Computed values

trigonal C4 Eu8 I9 N7 (#156) by r2SCAN+rVV10 -> mean atomic volume 26.4 Å3/atom; vs experiment: volume 27.12 Å³/atom (293 K, diffraction)
orthorhombic Mn1 O8 Sb1 V2 (#65) by r2SCAN+U -> mean atomic volume 10.3 Å3/atom
monoclinic Ce1 Cs3 La2 Te6 (#12) by r2SCAN+rVV10 -> mean atomic volume 42.6 Å3/atom
orthorhombic Al1 Mo1 Ti3 (#63) by DFT-r2SCAN -> mean atomic volume 16.1 Å3/atom
tetragonal Mo2 Na1 O8 Pu1 (#82) by DFT-r2SCAN -> mean atomic volume 13.2 Å3/atom
tetragonal Ba1 Cu4 Ga2 (#140) by DFT-r2SCAN -> mean atomic volume 17.1 Å3/atom
tetragonal Ag1 C1 Co1 Sc2 (#123) by DFT-r2SCAN -> mean atomic volume 15.4 Å3/atom
monoclinic Ag2 O8 Rh3 (#12) by DFT-r2SCAN -> mean atomic volume 12.5 Å3/atom
orthorhombic Ni1 P5 Ti2 (#62) by DFT-r2SCAN -> mean atomic volume 14.3 Å3/atom
La4Bi3Te (I4/mmm) by r2SCAN+rVV10 -> mean atomic volume 35.7 Å3/atom
triclinic Cu1 Mg1 O7 P2 (#2) by DFT-r2SCAN -> mean atomic volume 11.3 Å3/atom
tetragonal Co2 Nb2 Pt1 (#127) by DFT-r2SCAN -> mean atomic volume 14.1 Å3/atom
Ti3Fe8Pt (P3m1) by DFT-r2SCAN -> mean atomic volume 13.2 Å3/atom
tetragonal Ag3 Cr1 Pd12 (#123) by DFT-r2SCAN -> mean atomic volume 15.2 Å3/atom
orthorhombic Ag2 F6 Sc1 (#58) by DFT-r2SCAN -> mean atomic volume 16.2 Å3/atom
orthorhombic Mn1 Pt1 Zn1 (#44) by DFT-r2SCAN -> mean atomic volume 14.4 Å3/atom
monoclinic DMACuCl3 (#15) by r2SCAN+rVV10 -> mean atomic volume 11.5 Å3/atom
monoclinic Ba3 O7 Pt2 (#9) by DFT-r2SCAN -> mean atomic volume 16.2 Å3/atom
orthorhombic Al1 Si1 Ta1 (#43) by DFT-r2SCAN -> mean atomic volume 15.3 Å3/atom
rhombohedral Ag7 F12 Sc1 (#148) by DFT-r2SCAN -> mean atomic volume 14.8 Å3/atom
rhombohedral Cu4 Fe1 (#166) by DFT-r2SCAN -> mean atomic volume 11.6 Å3/atom
monoclinic Au6 In2 Pd1 (#12) by DFT-r2SCAN -> mean atomic volume 17.9 Å3/atom
hexagonal Al3 Mg2 Pd1 (#194) by DFT-r2SCAN -> mean atomic volume 17.1 Å3/atom
orthorhombic Nb1 O5 U1 (#17) by r2SCAN+U -> mean atomic volume 14.2 Å3/atom
monoclinic Zn(H2PO2)2·H2O (#14) by DFT-r2SCAN -> mean atomic volume 10.3 Å3/atom; vs experiment: volume 10.27 Å³/atom (diffraction)
Y5Si4 (P21/c) by DFT-r2SCAN -> mean atomic volume 23.5 Å3/atom
orthorhombic P4 Pd4 Zr3 (#71) by DFT-r2SCAN -> mean atomic volume 16.0 Å3/atom
CsKMgH4 (Cmcm) by DFT-r2SCAN -> mean atomic volume 18.0 Å3/atom
1H-CaAlSi (#187) by DFT-r2SCAN -> mean atomic volume 22.3 Å3/atom
hexagonal Co2 Ir1 Sc3 Sn3 (#189) by DFT-r2SCAN -> mean atomic volume 18.4 Å3/atom
cubic Ag6 Al1 Ba12 (#204) by DFT-r2SCAN -> mean atomic volume 42.2 Å3/atom
rhombohedral C18H24FeN14O6 (#148) by r2SCAN+rVV10 -> mean atomic volume 9.3 Å3/atom